Simulation summary

D022 TaAl3
functional: DFT-PBEsol
volume: 15.6 Å³ per atom
lab value: volume 15.75 Å³/atom (293 K, diffraction)

Ge1 Pb2 S1 Se2 (space group No. 107)
functional: DFT-HSE06
volume: 27.5 Å³ per atom

Cd1 Mg1 Pd2 (space group No. 225)
functional: DFT-r2SCAN
volume: 16.4 Å³ per atom

Ga4 N1 P1 Sb2 (space group No. 38)
functional: PET-OMat-S (machine-learned potential)
volume: 22.4 Å³ per atom

BaSrSn2N4 (space group I-4), -1% uniaxial strain along [110]
functional: DFT-PBEsol
volume: 17.4 Å³ per atom

NiAg2Cu3 (space group P2/m)
functional: optB86b-vdW
volume: 13.3 Å³ per atom

Al2 Sr1 Te4 (space group No. 97), -2.25% equibiaxial strain in (001)
functional: r2SCAN-L
volume: 32.4 Å³ per atom

InAl3PAs3 (space group P3m1)
functional: DFT (LDA)
volume: 22.9 Å³ per atom

Cd3 S4 Zn1 (space group No. 215)
functional: DFT-PBEsol
volume: 23.3 Å³ per atom

C1 Hf2 N3 Ti2 (space group No. 99)
functional: revTPSS
volume: 10.8 Å³ per atom

C6 Nb1 Ta3 Ti2 (space group No. 156)
functional: PET-OMAD-S (machine-learned potential)
volume: 10.6 Å³ per atom

Al3 As2 P1 (space group No. 156), [1-100] axis strained uniaxially by +2%
functional: GFN1-xTB (tight binding)
volume: 21.7 Å³ per atom

Ag3 Al1 Ti4 (space group No. 139)
functional: DFT-r2SCAN
volume: 16.6 Å³ per atom

Cl2 Li1 Tl1 (space group No. 63)
functional: DFT-HSE06
volume: 26.4 Å³ per atom

Al2 In3 N1 Sb4 (space group No. 160)
functional: PET-OMAD-S (machine-learned potential)
volume: 28.0 Å³ per atom

Br1 Cs1 (space group No. 194)
functional: PET-OMat-S (machine-learned potential)
volume: 50.5 Å³ per atom

Al1 In4 P5 (space group No. 160)
functional: PET-OMAD-S (machine-learned potential)
volume: 24.4 Å³ per atom

Lu1 Na1 Te2 (space group No. 166)
functional: PET-OMAD-S+D3(BJ) (machine-learned potential)
volume: 28.0 Å³ per atom

Nb4 Rh4 Sb1 Sn3 (space group No. 215), +0.5% equibiaxial strain in (111)
functional: DFT-r2SCAN
volume: 19.7 Å³ per atom

CuGa3P2S2 (space group P-4m2)
functional: MACE-MPA-0 (machine-learned potential)
volume: 20.1 Å³ per atom

Ge1 Pt3 Si2 (space group No. 8)
functional: r2SCAN+rVV10
volume: 16.1 Å³ per atom

Mo1 Rh1 (space group No. 123)
functional: DFT-PBEsol
volume: 14.3 Å³ per atom

Al5 N6 Sc1 (space group No. 115), -0.8% equibiaxial strain in (110)
functional: MS1
volume: 11.1 Å³ per atom

Cr1 Rh2 (space group No. 194), +1% equibiaxial strain in (11-20)
functional: DFT-HSE06
volume: 13.0 Å³ per atom

B2 ZrRu (space group No. 221)
functional: PET-OMAD-S (machine-learned potential)
volume: 16.8 Å³ per atom
lab value: volume 17.21 Å³/atom (diffraction)

Mo1 Nb1 Pt1 Ru1 (space group No. 47)
functional: DFT-PBEsol
volume: 15.1 Å³ per atom

Fe5Ni (space group P4/mmm), +1.5% uniaxial strain along [001]
functional: DFT-r2SCAN
remark: not the ground state
volume: 11.8 Å³ per atom

Ca2 Si3 (space group No. 71)
functional: BLYP
volume: 22.3 Å³ per atom

Ra1 Se3 Sr2 (space group No. 164)
functional: DFT-r2SCAN
volume: 33.8 Å³ per atom

Au1 Pd3 W2 (space group No. 25), [001] axis strained uniaxially by +1.6%
functional: DFT-r2SCAN
volume: 15.3 Å³ per atom

Au1 Br1 C1 O1 (space group No. 59)
functional: rVV10
volume: 24.3 Å³ per atom

Li2 Rb2 Se1 Te1 (space group No. 99)
functional: DFT-HSE06
volume: 29.5 Å³ per atom